Calculated properties

crystal, space group, case, functional, remark, result, experiment
CaO3, -, "(010) film, about 9 Å thick", DFT-PBEsol, -, lattice constant a 5.594 Å; lattice constant b 5.653 Å; mean distance to the nearest neighbour 1.661 Å; height between the outermost atoms 7.689 Å, -
BaCu6SeTe6, P2, "Sb substituting for Te (site 2 of 4), 1 in 12", DFT-r2SCAN, -, lattice constant a 6.951 Å; lattice constant b 6.973 Å; lattice constant c 7.016 Å; mean distance from the doped site to its 3 nearest neighbours 2.611 Å; change in volume per atom -0.292 %, -
CaMo6Se8, R-3, -, DFT-r2SCAN, -, lattice constant a 9.611 Å; lattice constant c 11.91 Å, "a = 9.5, c = 11.83 Å (rhombohedral, hexagonal axes)"
InTe (indium monotelluride), "C2/m, no. 12", "Sn atom occupying an In lattice site (Sn_In) (site 2 of 3), 1 of 18 replaced", r²SCAN+D3(BJ), -, lattice constant a 18.43 Å; lattice constant b 4.331 Å; lattice constant c 11.03 Å; mean distance from the doped site to its 4 nearest neighbours 2.920 Å; change in volume per atom -0.431 %, -
NbRb₃Se₃Te, "R3m, no. 160", -, DFT-HSE06, -, lattice constant a 11.41 Å; lattice constant c 8.222 Å, -
intermetallic CoAg₂Cu, "P3m1, no. 156", -, DFT-r2SCAN, -, lattice constant a 2.736 Å; lattice constant c 26.64 Å, -
Hg₇ZnTe₈ (mercury zinc telluride), "Amm2, no. 38", "Al atom occupying a Hg lattice site (Al_Hg) (site 2 of 4), 1 of 14 replaced", DFT-r2SCAN, -, lattice constant a 4.590 Å; lattice constant b 18.42 Å; lattice constant c 13.06 Å; mean distance from the doped site to its 4 nearest neighbours 2.669 Å; change in volume per atom -0.114 %, -
intermetallic Sc₄Au₃In, "C2/m, no. 12", -, DFT-r2SCAN, -, lattice constant a 8.391 Å; lattice constant b 4.846 Å; lattice constant c 8.406 Å; density 9.125 g/cm³; mean distance to the nearest neighbour 2.888 Å; mean distance from In to its 14 nearest neighbours 3.150 Å, -
InGa₂As₃ (indium gallium arsenide), "P31m, no. 157", "Te atom occupying an As lattice site (Te_As) (next to 4 Ga), 1 of 18 replaced", DFT-r2SCAN, -, lattice constant a 7.184 Å; lattice constant c 6.770 Å; mean distance from the doped site to its 4 nearest neighbours 2.746 Å; change in volume per atom 2.634 %, -
CoCuF6, R-3, -, DFT-r2SCAN, doubtful, lattice constant a 4.945 Å; lattice constant c 13.10 Å, -
LaBiO₃ (lanthanum bismuth oxide), "P2₁/c, no. 14", -, DFT-PBEsol, -, lattice constant a 6.965 Å; lattice constant b 6.327 Å; lattice constant c 7.711 Å, -
rhombohedral antimony telluride, -, "Si atom occupying a Te lattice site (Si_Te) (3-fold site), x_Si = 8.33%", r²SCAN+rVV10, -, lattice constant a 4.223 Å; lattice constant c 30.48 Å; mean distance from the doped site to its 3 nearest neighbours 2.722 Å; change in volume per atom -4.765 %, -
CoCu₂Sr₂O₂S₂, "I4/mmm, no. 139", "Zn atom occupying a Cu lattice site (Zn_Cu), 1 of 8 replaced", DFT-PBEsol, -, lattice constant a 3.811 Å; lattice constant c 18.88 Å; mean distance from the doped site to its 4 nearest neighbours 2.363 Å; change in volume per atom 1.959 %, -
L12 Pd₃Ti, -, "Sc atom occupying a Ti lattice site (Sc_Ti), 1 of 8 replaced", DFT-r2SCAN, -, lattice constant a 3.901 Å; mean distance from the doped site to its 12 nearest neighbours 2.795 Å; change in volume per atom 0.659 %, -
L10 NiFe, "P4/mmm, no. 123", -, DFT-PBEsol, -, lattice constant a 2.467 Å; lattice constant c 3.533 Å; density 8.842 g/cm³; mean distance to the nearest neighbour 2.467 Å; mean distance from Ni to its 12 nearest neighbours 2.478 Å, "a = 2.533, c = 3.582 Å (tetrataenite, tetraauricupride type, primitive tetragonal cell, Z=1); NiFe (tetrataenite, P4/mmm): density = 8.275 g/cm³ (calculated from cell)"
intermetallic HfPdIn₂, "P4/mmm, no. 123", "Ge atom occupying an In lattice site (Ge_In), 1 of 16 replaced", DFT-r2SCAN, -, lattice constant a 3.186 Å; lattice constant c 7.572 Å; mean distance from the doped site to its 13 nearest neighbours 3.011 Å; change in volume per atom -0.851 %, -
CdHg₂Se₃ (cadmium mercury selenide), "Cc, no. 9", "Zn atom occupying a Hg lattice site (Zn_Hg) (site 2 of 2), 1 of 12 replaced", DFT-r2SCAN, -, lattice constant a 7.512 Å; lattice constant b 13.02 Å; lattice constant c 7.521 Å; mean distance from the doped site to its 4 nearest neighbours 2.479 Å; change in volume per atom -1.464 %, -
ZrNbCoSi₂ (zirconium niobium cobalt silicide), "I4̄m2, no. 119", -, DFT-r2SCAN, -, lattice constant a 3.810 Å; lattice constant c 10.97 Å, -
Ba₂Ag₄Bi₃Sb (barium silver bismuth antimonide), "C222, no. 21", "Pb atom occupying a Bi lattice site (Pb_Bi) (5-fold site), 1 of 9 replaced", DFT-PBEsol, -, lattice constant a 6.929 Å; lattice constant b 6.936 Å; lattice constant c 11.55 Å; mean distance from the doped site to its 5 nearest neighbours 2.813 Å; change in volume per atom -0.222 %, -
intermetallic La₆ZnIn, "I4/mmm, no. 139", -, DFT-r2SCAN, -, lattice constant a 5.476 Å; lattice constant c 17.56 Å; density 6.392 g/cm³; mean distance to the nearest neighbour 3.403 Å; shortest distance between two atoms 3.325 Å, -
Ba2AuO2Cl, R-3m, "Br substituting for Cl, 1 in 7", DFT-r2SCAN, -, lattice constant a 4.321 Å; lattice constant c 29.13 Å; mean distance from the doped site to its 12 nearest neighbours 3.597 Å; change in volume per atom 0.634 %, -
Mg₂SiTe₄, "I4̄2m, no. 121", -, DFT-r2SCAN, -, lattice constant a 6.636 Å; lattice constant c 11.04 Å, -
LaSc3Zn4, P4/mmm, -, DFT-r2SCAN, -, lattice constant a 4.861 Å; lattice constant c 6.954 Å, -
BiIn₂SbTe₄, "P2/m, no. 10", "I atom occupying a Te lattice site (I_Te) (next to 2 Bi, 3 In and 1 Sb), 1 of 16 replaced", DFT-r2SCAN, "doubtful: the cells may differ in a second way, such as a distortion that only some of them made, so their differences needn't come from the stated change", lattice constant a 7.911 Å; lattice constant b 4.592 Å; lattice constant c 7.825 Å; mean distance from the doped site to its 6 nearest neighbours 3.369 Å; change in volume per atom 1.360 %, -
Al₃GaN₂As₂, "P3m1, no. 156", -, DFT-r2SCAN, -, lattice constant a 3.556 Å; lattice constant c 11.86 Å, -
Ti₃C₂Si MAX phase, -, "Sb atom occupying a Si lattice site (Sb_Si), 1 of 8 replaced", DFT-r2SCAN, -, lattice constant a 3.076 Å; lattice constant c 17.79 Å; mean distance from the doped site to its 6 nearest neighbours 2.782 Å; change in volume per atom 1.219 %, -
Fr₂PtH₂ (francium platinum hydride), "I4/mmm, no. 139", "Pd atom occupying a Pt lattice site (Pd_Pt), 1 of 5 replaced", DFT-r2SCAN, -, lattice constant a 4.527 Å; lattice constant c 13.63 Å; mean distance from the doped site to its 2 nearest neighbours 1.687 Å; change in volume per atom 0.470 %, -
intermetallic La₂Rh₂Ga, "Cmce, no. 64", -, DFT-r2SCAN, -, lattice constant a 5.981 Å; lattice constant b 10.20 Å; lattice constant c 7.221 Å; density 8.342 g/cm³; mean distance to the nearest neighbour 2.710 Å; mean distance from Ga to its 4 nearest neighbours 2.553 Å, "a = 5.925, b = 9.84, c = 7.502 Å (single crystal, 295 K, single-crystal X-ray diffraction, on the paper's own axes)"
TiCo₂P₂ (titanium cobalt phosphide), "P3̄m1, no. 164", "Fe atom occupying a Co lattice site (Fe_Co), x_Fe = 16.7%", DFT-r2SCAN, -, lattice constant a 3.596 Å; lattice constant c 5.731 Å; mean distance from the doped site to its 4 nearest neighbours 2.149 Å; change in volume per atom 0.136 %, -
intermetallic CeAu₄Zn₂, "I4/mmm, no. 139", -, DFT-PBEsol, -, lattice constant a 6.926 Å; lattice constant c 5.296 Å; density 13.84 g/cm³; mean distance to the nearest neighbour 2.754 Å; shortest distance between two atoms 2.648 Å, "a = 6.996, c = 5.312 Å (single crystal, single-crystal X-ray diffraction)"
AuAg₂S₂ (gold silver sulfide), "I4/mmm, no. 139", "Se atom occupying a S lattice site (Se_S), 1 of 10 replaced", r²SCAN+D3(BJ), -, lattice constant a 3.631 Å; lattice constant c 15.46 Å; mean distance from the doped site to its 5 nearest neighbours 2.595 Å; change in volume per atom 1.191 %, -
intermetallic Ir₃Co, "P6̄m2, no. 187", "Pd atom occupying an Ir lattice site (Pd_Ir) (next to 12 Ir), 1 of 27 replaced", DFT-r2SCAN, -, lattice constant a 2.698 Å; lattice constant c 8.606 Å; mean distance from the doped site to its 12 nearest neighbours 2.737 Å; change in volume per atom 0.118 %, -